Computed values

compound & symmetry & case & functional & result & experiment \\
\hline
TaAs$_{2}$ & I4/mmm, No. 139 & - & MACE-MPA-0 (machine-learned potential) & lowest zone-center optical phonon frequency (negative if imaginary) 117.3 1/cm & - \\
cinnabar HgTe & - & - & PET-MAD-S 1.6 (machine-learned potential) & lowest zone-center optical phonon frequency (negative if imaginary) 21.23 1/cm & - \\
wurtzite InSb & - & -1% biaxial strain parallel to (10$\bar{1}$0) & DFT (PBE) & lowest zone-center optical phonon frequency (negative if imaginary) 25.23 1/cm & - \\
high-temperature clinoenstatite (MgSiO$_{3}$) & - & under uniaxial strain of +1% in the [100] direction, other dimensions fixed & DFT (PBE) & lowest zone-center optical phonon frequency (negative if imaginary) 118.0 1/cm; average high-frequency dielectric constant 2.777; n$_{∞}$ (orientational average) 1.667 & unstrained MgSiO3 (Pbca): electronic permittivity = 2.76 (along a, 60 K, polarised infrared reflectance); unstrained MgSiO3 (enstatite): refractive index = 1.65 (approximate average index) \\